Computed values

Within PBE, BaSn2 (space group P-3m1) is found to have a volume of 36.4 Å³ per atom. Experiment gives BaSn2 (P-3m1) a volume of 34.65 Å³/atom (293 K, diffraction).
AuICl (space group Ibam) was studied in r2SCAN+rVV10, where its volume equals 30.0 Å³ per atom.
ScAlB2O6 (space group C2/c) was studied in r2SCAN, where its volume equals 8.1 Å³ per atom.
Mg2ScAlS5 (space group P-3m1) was studied in r2SCAN, where its volume equals 20.2 Å³ per atom.
LaYSi2O7 (space group C2) was studied in r2SCAN, where its volume equals 13.7 Å³ per atom.
Within PBE, Mo2Mn4ZnAl (space group R-3m) is found to have a volume of 12.8 Å³ per atom.
Within r2SCAN+U, CrO (space group P4_2/m) is found to have a volume of 11.1 Å³ per atom.
Within r2SCAN, RbFe(OH)F3 (space group Pnma) is found to have a volume of 13.4 Å³ per atom.
Within PBE, MoAl5 (space group R-3c) is found to have a volume of 15.5 Å³ per atom. Experiment gives MoAl5 (R-3c) a volume of 15.47 Å³/atom (diffraction).
Within r2SCAN+rVV10, HgTi4TaF4 (space group R3m) is found to have a volume of 14.9 Å³ per atom.
Na2LiAlP2 (space group P-4m2) was studied in r2SCAN, where its volume equals 18.4 Å³ per atom. Experiment gives Na2LiAlP2 (Cmce) a volume of 19.00 Å³/atom (diffraction).
Within r2SCAN, TiNbPd (space group Pnma) is found to have a volume of 16.6 Å³ per atom.
Within PBE, HoZrS2 (space group R-3m) is found to have a volume of 19.2 Å³ per atom.
Within HSEsol, TlAuSe2 (space group P4/mbm) is found to have a volume of 26.6 Å³ per atom.
beta-BiFeO3 (space group Pnma) was studied in HSE06, where its volume equals 11.9 Å³ per atom. Measurements on BiFeO3 (R3c) find a volume of 12.46 Å³/atom (298 K, diffraction).
BiSc3O4Cl4 (space group Cmm2) was studied in r2SCAN+rVV10, where its volume equals 19.5 Å³ per atom.
CaLa2C (space group R-3m) was studied in PBE, where its volume equals 31.1 Å³ per atom.
Ag3AuO2 (space group C2/m) was studied in r2SCAN+rVV10, where its volume equals 17.1 Å³ per atom.
Within r2SCAN, 4H-ZnS (space group P6_3mc) is found to have a volume of 19.6 Å³ per atom. Experimentally, it has a volume of 19.81 Å³/atom (4-layer polytype, diffraction).
Within r2SCAN+U, Mg2CrRuO6 (space group R3) is found to have a volume of 10.2 Å³ per atom.
Within r2SCAN, EuY3In4 (space group I4/mmm) is found to have a volume of 27.3 Å³ per atom.
Sr2NiSbO6 (space group I4/m) was studied in r2SCAN, where its volume equals 12.3 Å³ per atom.
Pb3(PO4)2 (space group C2/m) was studied in PBE, where its volume equals 15.3 Å³ per atom. Measurements on Pb3(PO4)2 (C2/c) find a volume of 13.91 Å³/atom (298 K, diffraction).
Cs7Na5Se4 (space group F-43m) was studied in PBE, where its volume equals 63.1 Å³ per atom.
Within r2SCAN, Cs2AgAsI6 (space group Fm-3m) is found to have a volume of 40.7 Å³ per atom.
CaEu2BN3 (space group P4/mmm) was studied in r2SCAN, where its volume equals 15.5 Å³ per atom.
Within r2SCAN, Ba2MgF6 (space group P6_3mc) is found to have a volume of 14.5 Å³ per atom.
Within r2SCAN+rVV10, PbAu2S2 (space group P4_12_12) is found to have a volume of 23.8 Å³ per atom.
Ag2PdO2 (space group Immm) was studied in r2SCAN, where its volume equals 13.6 Å³ per atom. Measurements on it find a volume of 13.56 Å³/atom (diffraction).
PbCr2O4 (space group Fd-3m) was studied in r2SCAN+U, where its volume equals 12.6 Å³ per atom.
CaH(NH2) (space group Pmmn) was studied in r2SCAN, where its volume equals 12.6 Å³ per atom.
antiperovskite Ca3GeN was studied in PBE, where its volume equals 22.3 Å³ per atom. Experiment gives it a volume of 21.53 Å³/atom (diffraction).